Formula & Symmetry & Case & Functional & Computed bandgap energy [eV] & measured \\
\hline
Au$_{2}$Br$_{3}$Cs & Cmcm, No. 63 & - & HSE03 & 2.30 & - \\
perovskite GeMgO$_{3}$ & - & - & rev-vdW-DF2 & 2.95 & GeMgO3 (Pbca): optical gap = 5.68 eV (polycrystal, 295 K, diffuse reflectance) \\
ordered Mg$_{0.5}$Zn$_{0.5}$NbPt$_{2}$ & R$\bar{3}$m, No. 166 & - & r2SCAN meta-GGA & 0.00 & - \\
HfTiCr4 & Pmma & -4.5% uniaxial strain along [100], other dimensions held & HSE06 hybrid DFT & 0.00 & - \\